Simulation summary

With r²SCAN+rVV10, we obtain for HgTe4 [P3121] a bulk elastic modulus of 24 GPa.

Calculations on K3TaNb2(BO3)6 [P-1] with r2SCAN yield a bulk elastic modulus of 58 GPa.

Calculations on Rb2Li2HgCdS4 [P-4m2] with r²SCAN+rVV10 yield a bulk elastic modulus of 30 GPa.

Calculations on Sc3P2S [No. 71] with r2SCAN yield a bulk elastic modulus of 104 GPa.

Calculations on GaMnBiO5 [No. 55] with r²SCAN+U yield a bulk elastic modulus of 145 GPa.

With r2SCAN, we obtain for RhGa3Au4O8 [No. 194] a bulk elastic modulus of 180 GPa.

With r²SCAN+U, we obtain for NiO2 [R-3m] a bulk elastic modulus of 65 GPa.

With r2SCAN, we obtain for PbO [No. 129] a bulk elastic modulus of 24 GPa. In experiments on it, the bulk modulus is 23.1 GPa (powder, high-pressure X-ray diffraction).

With r2SCAN, we obtain for Be24Ba8O31 [No. 5] a bulk elastic modulus of 136 GPa.

Calculations on V2ReMn [P4/mmm] with r2SCAN yield a bulk elastic modulus of 168 GPa.

Calculations on LiNaTe6 [No. 156] with r²SCAN+rVV10 yield a bulk elastic modulus of 45 GPa.

Calculations on W5Nb4La4O27 [No. 165] with r2SCAN yield a bulk elastic modulus of 188 GPa.

With r²SCAN+rVV10, we obtain for WBSe3 [No. 164] a bulk elastic modulus of 51 GPa.

With r²SCAN+rVV10, we obtain for Zn2BeTe2Se [Cmc21] a bulk elastic modulus of 60 GPa.

With r²SCAN+rVV10, we obtain for Co2Ge3Te3 [R-3] a bulk elastic modulus of 95 GPa.

With r²SCAN+rVV10, we obtain for PH7ClF3 [No. 1] a bulk elastic modulus of 15 GPa.

With r2SCAN, we obtain for Pd4O2BrCl3 [No. 44] a bulk elastic modulus of 55 GPa.

With r²SCAN+rVV10, we obtain for RuPS [P21/c] a bulk elastic modulus of 179 GPa.

With r2SCAN, we obtain for SiB2O5 [C2] a bulk elastic modulus of 119 GPa.

Calculations on Cu6Rb4O5 [No. 176] with r²SCAN+U yield a bulk elastic modulus of 25 GPa.

Calculations on MgPb3S4 [No. 123] with r2SCAN yield a bulk elastic modulus of 57 GPa.

With r²SCAN+rVV10, we obtain for Cd6K2Te7 [No. 102] a bulk elastic modulus of 24 GPa.

With r2SCAN, we obtain for Na2Rb2Se [No. 166] a bulk elastic modulus of 7 GPa.

With r²SCAN+rVV10, we obtain for V2ZnK2O7 [No. 113] a bulk elastic modulus of 45 GPa.